Simulation summary

| Crystal | Space group | System | Method | Remark | Result | experiment |
|---|---|---|---|---|---|---|
| ordered Sn0.5Si0.5O2 | Cmmm, #65 | (010) slab, 9.8 Å film | GGA-PBE | - | computed energy gap 1.2 eV | - |
| W2MoGe2Si4 | Cm | - | GGA-PBE | - | density of states within about 0.4 eV of the Fermi energy 0.178 states/eV per atom | - |
| ordered Sc0.5Al0.5N | P3m1, #156 | - | GGA-PBEsol | - | cell parameter a 3.327 angstrom; unit-cell edge length c 5.117 angstrom | - |
| PdNiSi2 | Pmn21 | (100) surface, 10.2 Å film | GGA-PBEsol | - | density of states within about 0.2 eV of the Fermi energy 0.366 states/eV per atom | - |
| ordered W0.5Mo0.5SSe | P3m1, #156 | neutral molybdenum-on-selenium antisite defect (Mo_Se) (next to 3 Mo), under -1.5% of biaxial strain in the (0001) plane, 24-atom cell | HSEsol | - | computed maximum gap around the Fermi energy 0.592 eV; computed HOMO-LUMO gap 0.592 eV; net μ_spin per cell 2 μB; largest atomic spin magnetic moment 1.916 μB | W0.5Mo0.5SSe (alloy, P63/mmc): optical gap 1.74 eV (nanostructure, UV-Vis absorbance) |
| tetragonal Si2W | - | (001) slab, 11.7 Å film | LDA | - | density of states within about 0.2 eV of the Fermi energy 0.531 states/eV per atom | - |
| AgAu | R-3m, #166 | (11-20) slab, 5.8 Å film | GGA-PBEsol | - | WF 4.6 eV | - |
| Al2AsGaP2 | P3m1, #156 | (11-20) slab, 7.8 Å film | HSE06@PBE | - | electron affinity 4.0 eV | - |
| HfZr2Se6 | R-3 | sheet, 3 layers | GGA-PBE | - | computed energy gap 0.5 eV | - |
| Te | - | (0001)-cut slab, about 8 Å thick | GGA-PBEsol | - | WF 4.9 eV | - |
| tetragonal OSZr | P4/nmm, #129 | (100) slab, 3.6 Å film | HSE06@PBE | - | electron affinity 3.7 eV | - |
| Ge3MoSi3W2 | C2, #5 | - | LAK | doubtful: it includes the strain energy of another functional's geometry | formation energy per atom 0.1 eV/atom | - |
| VMoN2 | P-3m1 | - | r²SCAN | - | V/N 9 Å³/atom | - |
| AlAs2Ga2Sb | Pmn2_1, #31 | (100) slab, 8.2 Å film | GGA-PBEsol | - | average nearest-neighbor distance 2.481 angstrom; film thickness (nucleus to nucleus) 6.977 angstrom; shortest nearest-neighbor distance 2.436 angstrom | - |
| NaMnP | P4/nmm | (100) surface, 3.8 Å film | LDA | - | computed energy gap 0.0 eV | - |
| Rb2PtI6 | Fm-3m | neutral I interstitial, 36-atom cell, from the pure elements | r²SCAN | doubtful: it includes the strain energy of another functional's geometry | formation energy E_f 1.2 eV | - |
| rhombohedral Bi2Se3 | - | two-dimensional structure, 3 layers | PBE+D3(BJ) | - | average nearest-neighbor distance 2.901 angstrom; thickness d from the bottommost to the topmost atom 26.04 angstrom; average spacing between adjacent layers 9.511 angstrom | - |
| GaIn2SSe2 | Cm, #8 | two-dimensional structure, 1 layer | PBE+D3(BJ) | - | average nearest-neighbor distance 2.526 angstrom; thickness d from the bottommost to the topmost atom 5.451 angstrom; cell parameter a 3.883 angstrom; unit-cell parameter b 20.23 angstrom | - |
| SSn | Pnma, #62 | - | GGA-PBEsol | - | V/N 23 Å³/atom | volume 24.19 Å³/atom (diffraction) |
| PbMgSeTe | R3m | (11-20) surface, 8.5 Å film | GGA-PBE | - | average nearest-neighbor distance 2.710 angstrom; film thickness (nucleus to nucleus) 7.491 angstrom; shortest nearest-neighbor distance 2.560 angstrom | - |
| stishovite (O2Si) | - | (110) slab, 8.9 Å film | GGA-PBE | doubtful: it includes the strain energy of another functional's geometry | surface energy 1.2 J m⁻² | O2Si (amorphous): mean surface energy 0.259 J/m² (296 K, surface enthalpy, dried precipitated silica gel, heat of solution calorimetry) |
| ordered Cd0.5Zn0.5Te | R3m, #160 | - | PBE0@PBE | - | computed energy gap 2.2 eV | - |
| zinc-blende ZnSe | F-43m | - | Stillinger-Weber (force field) | - | V/N 23 Å³/atom | volume 22.76 Å³/atom (diffraction) |
| Sn2S3Se | P3m1 | P substituting for S (site 3 of 3), 1 in 12 | PBE+D3(BJ) | doubtful: the moment doesn't fit the electron count, so bands are partly filled on this k-mesh | net μ_spin per cell 0.866 μB; largest atomic spin magnetic moment 0.103 μB | - |
| O2Ti | P4_2/nmc, #137 | - | GGA-PBE | - | computed energy gap 2.4 eV | O2Ti (TiO2(B)): band gap 3.0 eV (n-type) |
| ordered Sn0.5Ge0.5Sb2Se4 | Cm, #8 | two-dimensional structure, 1 layer | HSE06@PBE | doubtful: the step to a band edge, which was taken from another method's bands, may not hold here | IP 5.5 eV | - |
| SnSi2CGe2 | Imm2 | (100) surface, 3.6 Å film | GGA-PBEsol | - | average nearest-neighbor distance 2.128 angstrom; film thickness (nucleus to nucleus) 4.652 angstrom; shortest nearest-neighbor distance 1.781 angstrom | - |
| C2HfSi | R3m, #160 | (11-20) slab, 6.6 Å film | PBE0@PBE | - | IP 4.5 eV | - |
| ordered BiSbSe0.75S0.25Te2 | - | two-dimensional structure | GGA-PBE | doubtful: it includes the strain energy of another functional's geometry | E_mix (reference: BiSbSeTe2 and BiSbSTe2 sheets of the same type) -0.263 meV/atom | - |
| Al5As4GaP2 | Cm, #8 | - | GFN1-xTB (tight binding) | - | V/N 22 Å³/atom | - |
| ordered Mg0.2Hg0.2Zn0.6S | Cm, #8 | neutral zinc vacancy (V_Zn) (site 3 of 3), 30-atom cell | GGA-PBEsol | doubtful: the moment doesn't fit the electron count, so bands are partly filled on this k-mesh | net μ_spin per cell 0.895 μB; largest atomic spin magnetic moment 0.146 μB | - |
| ordered In0.5Al0.5N | P3m1, #156 | - | GGA-PBEsol | - | cell parameter a 3.316 angstrom; unit-cell edge length c 10.85 angstrom; calculated density 5.460 g cm⁻³; average nearest-neighbor distance 1.974 angstrom; shortest nearest-neighbor distance 1.877 angstrom | - |